[PBE0] Ca3SnTa4O14 (space group R-3m): calculated band gap Eg = 2.89 eV
[HSE06@PBE] Cs4BiNbBr9Cl3 (space group Cm): calculated band gap Eg = 1.65 eV
[DFT-PBEsol] zinc-blende SnGe, (110) facet, 6.5 Å film, hydrogen-capped: calculated band gap Eg = 0.92 eV
[HSE06@PBE] diamond (carbon): calculated band gap Eg = 5.24 eV; vs experimental value: band gap 5.4 eV (diamond, 300 K)
[HSE06@PBE] GaAlN2 (space group Pmn21), (100) facet, 7.9 Å film: calculated band gap Eg = 3.34 eV
[DFT-PBE] SnSiGe2 (space group P63mc), (10-10) facet, 3.6 Å film, hydrogen-capped: calculated band gap Eg = 1.21 eV
[DFT (r2SCAN)] B6PN5 (space group P31m): calculated band gap Eg = 4.00 eV
[DFT-PBEsol] Al2AsP (space group Cm): calculated band gap Eg = 1.25 eV
[DFT-PBE] SnSiC2 (space group P-4m2): calculated band gap Eg = 1.14 eV
[DFT-PBEsol] Sc3InAlN5 (space group I4mm), (110) facet, 6.7 Å film: calculated band gap Eg = 1.00 eV
[GLLB-SC] rhombohedral indium(III) oxide, (0001) facet, 7.3 Å film: calculated band gap Eg = 3.51 eV; vs experimental value: bulk In2O3 (corundum type, R-3c): band gap 3.0 eV (approximate)
[revPBE] Ga2PAs (space group C2): calculated band gap Eg = 0.95 eV; vs experimental value: GaP0.5As0.5 (alloy, F-43m): band gap 2.05 eV
[HSE06@PBE] MoSSe (space group P-3m1): calculated band gap Eg = 1.03 eV; vs experimental value: MoSSe (P3m1): optical gap 1.78 eV (film, 1 layer, 0 K, photoluminescence of the neutral exciton)
[HSE06@PBE] half-Heusler lithium zinc arsenide: calculated band gap Eg = 1.31 eV; vs experimental value: band gap 1.51 eV
[HSE06@PBE] NaLiC2 (space group Imm2), (100) facet, 6.1 Å film: calculated band gap Eg = 4.45 eV
[DFT-PBEsol] ScGaN2 (space group Pmc21), (010) facet, 17.8 Å film: calculated band gap Eg = 1.76 eV